NbTi2Hf2N5 (R3m) by PBEsol => density of states within about 0.4 eV of the Fermi energy 0.385 states/eV per atom
PtPdSi (Amm2), neutral Si vacancy (next to 5 Pd and 4 Pt), 36-atom cell, from the pure elements by PBEsol => energy of formation 2.89 eV
MoTiS4 (Pm) by PBE+D3(BJ) => average spacing between adjacent layers 5.765 angstrom
zircon-type LuAsO4 by PBE => volume per atom 13.1 A^3/atom; vs measured: volume 12.53 Å³/atom (diffraction)
Nb3B2 (P4/mbm) by rSCAN (remark: doubtful: it includes the strain energy of another functional's geometry) => E_form -0.72 eV per atom
Ga5InN6 (P3m1), substitutional oxygen impurity at the nitrogen site (O_N) (site 1 of 6), 1/18 substitution by PBEsol+D3(BJ) => calculated largest gap near EF 0.476 eV, calculated E_LUMO − E_HOMO 0.000 eV
zinc-blende GaAs, (110) slab, 18.1 Å thick layer by PBEsol => EA 4.12 eV; vs measured: electron affinity 4.07 eV (single crystal, (110) face, photoelectric threshold minus gap)
Al3Ga3In2N8 (Pm) by PET-OMat-S (machine-learned potential) => volume per atom 12.3 A^3/atom
WNbO4 (Cmmm), (010) slab, 10.5 Å thick layer by PET-MAD-S 1.6 (machine-learned potential) => surface energy per unit area 1.55 J/m2
AlBN2 (Cm), neutral interstitial boron (B_i), relative to the pure elements, supercell of 32 atoms by PBE => energy of formation 3.35 eV
SnGe2N4 (Cc), substitutional antimony impurity at the germanium site (Sb_Ge) (site 2 of 2), 1/8 substitution by PBE => calculated E_LUMO − E_HOMO 0.000 eV
half-Heusler PtYSb, (110) slab, 13.8 Å thick layer by LDA => vacuum work function 3.85 eV